First-principles data

According to r2SCAN, BaZnS2 (I-42d) has a magnetization M of 0.00 μB/atom.

At the r2SCAN level, Mg2BeH6 (P-1) shows a magnetization M of 0.00 μB/atom.

At the r2SCAN level, Mn2CoSn3 (Cmmm) shows a density ρ of 7.54 g/cm³, a cohesive energy per atom of 3.53 eV atom⁻¹ and a DOS at E_F of 0.61 per eV per atom.

At the HSE06 level, CaTa2S4 (Pnnm) shows a calculated direct gap E_g^dir of 1.32 eV.

At the r2SCAN+rVV10 level, Cs2LaBr5 (P21/m) shows a heat of formation of -2.17 eV atom⁻¹.

According to r2SCAN+U, MnTe6O13 (R-3) has a volume per atom of 14.8 Å³/atom. Experiment gives it a volume of 14.57 Å³/atom (298 K, diffraction).

According to PBE, BaZnSn (P63/mmc) has a volume per atom of 32.2 Å³/atom. Experimentally, BaZnSn (P63/mmc) has a volume of 31.37 Å³/atom (diffraction).

At the r2SCAN+U level, Na3W4O13 (I4/mmm) shows a magnetization M of 0.00 μB/atom.